| crystal | symmetry | theory | result | experiment |
|---|---|---|---|---|
| HfNiSi<sub>2</sub>Ta | C2/m, #12 | r²SCAN | ΔE<sub>f</sub> -0.78 eV atom⁻¹ | - |
| Rb2WCl2F4 | C2/m | r²SCAN+U | spacing between the uppermost valence band and the next one of like spin 0.00 eV | - |
| Br<sub>3</sub>Cl<sub>3</sub>KTa | R3m, #160 | r²SCAN+rVV10 | nearest-neighbour bond length d(Ta–Cl) 2.35 angstrom; nearest-neighbour bond length d(Ta–Br) 2.52 angstrom; nearest-neighbour bond length d(K–Br) 3.56 angstrom | - |
| CoIn<sub>2</sub> | P4/mmm, #123 | r²SCAN | ρλ product along the least favorable axis 15.7 ×10⁻¹⁶ Ω m²; current spin polarisation P 0.0 % | - |
| Ag<sub>2</sub>CaSb<sub>2</sub> | Cmcm, #63 | r²SCAN | average QTAIM atomic volume of Ca 14.8 Å3; average QTAIM atomic volume of Ag 19.6 Å3; average QTAIM atomic volume of Sb 33.9 Å3 | - |
| CsF<sub>4</sub>IO | Pnma, #62 | r²SCAN | volume per atom 20.5 A^3/atom | volume 20.71 Å³/atom (diffraction) |
| Fe10O11F9 | Pm | r²SCAN+U | electron effective mass along [101] 1.6 m₀; electron effective mass along [010] 16 m₀; electron effective mass along [10−1] 18 m₀ | - |
| GeIrSiY<sub>2</sub> | C2/m, #12 | r²SCAN | mean net atomic charge of Y from Bader analysis 1.60 e; mean net atomic charge of Ir from Bader analysis -1.82 e; mean net atomic charge of Ge from Bader analysis -1.50 e; mean net atomic charge of Si from Bader analysis 0.11 e | - |
| C10H12ClNO3 | P21 | r²SCAN+rVV10 | incompressibility 15 GPa | - |
| Al<sub>2</sub>O<sub>6</sub>SiSr | C2/c, #15 | r²SCAN shifted to the HSE06 gap | long-wavelength refractive index 1.61; ε<sub>∞</sub> 2.60; real refractive index (589 nm) 1.63; long-wavelength refractive-index anisotropy 0.038; birefringence at 589 nm 0.039; Abbe no. 66 | - |
| MgNiO2 | P4/mmm | r²SCAN+U | ΔE<sub>f</sub> -2.16 eV atom⁻¹ | - |
| K2MgNpSe4 | P2/m | r²SCAN+rVV10 | largest on-site spin moment (sphere-integrated) 3.05 Bohr magnetons | - |
| AgBi<sub>2</sub>Ca<sub>3</sub>Sn<sub>3</sub> | P-62m, #189 | r²SCAN+rVV10 | ρλ product along the least favorable axis 23.5 ×10⁻¹⁶ Ω m² | - |
| GeO<sub>3</sub>Zn | C2/c, #15 | r²SCAN | C<sub>44</sub> 73.3 GPa; C<sub>55</sub> 42.7 GPa; C<sub>66</sub> 42.0 GPa; C<sub>15</sub> 45.3 GPa; C<sub>25</sub> 37.7 GPa; C<sub>35</sub> 20.8 GPa | - |
| AgCu<sub>3</sub>S<sub>2</sub> | Ibam, #72 | r²SCAN | C<sub>44</sub> 12.8 GPa; C<sub>55</sub> 4.8 GPa; C<sub>66</sub> 4.0 GPa | - |
| BaNi<sub>12</sub>P<sub>6</sub> | R-3m, #166 | r²SCAN | nearest-neighbour bond length d(Ni–P) 2.20 angstrom; nearest-neighbour bond length d(Ba–P) 3.45 angstrom | - |